DFT results

crystal, space group, theory, V/N [Å3/atom], lab value
NiMn, P4/mmm, MEAM (force field), 11.7, volume = 11.89 Å³/atom (diffraction)
ZrMoN2, P3m1, PBEsol, 10.9, -